SnPbSeTe in P21/m, +1.2% biaxial strain in the (100) plane; PBEsol; lattice constant a: 8.670 angstrom; length of lattice vector b: 4.425 angstrom; lattice constant c: 12.57 angstrom; crystal density: 7.334 g/cc; mean NN distance: 3.040 angstrom; smallest first-neighbour distance of tellurium: 3.130 angstrom
monoclinic ordered Ta$_{0.375}$Nb$_{0.625}$N in Pm, at p = 4 GPa; PBEsol; lattice constant a: 5.093 angstrom; length of lattice vector b: 5.509 angstrom; lattice constant c: 5.889 angstrom; crystal density: 11.25 g/cc; mean NN distance: 2.177 angstrom; smallest first-neighbour distance of nitrogen: 2.171 angstrom
orthorhombic AuCuSn$_2$ in Pnnm; PBEsol; lattice constant a: 5.227 angstrom; length of lattice vector b: 7.280 angstrom; lattice constant c: 4.308 angstrom; crystal density: 10.09 g/cc; mean NN distance: 2.671 angstrom
Ba2TiOF6 in Cc, -1.5% uniaxial strain along [010]; PBEsol; lattice constant a: 11.43 angstrom; length of lattice vector b: 9.129 angstrom; lattice constant c: 7.215 angstrom; crystal density: 4.965 g/cc; mean NN distance: 2.152 angstrom; smallest first-neighbour distance of titanium: 1.742 angstrom; vs observed: Ba2TiOF6 (Cc): a = 11.446, b = 9.304, c = 7.252 Å (diffraction structure refinement, on the paper's own axes)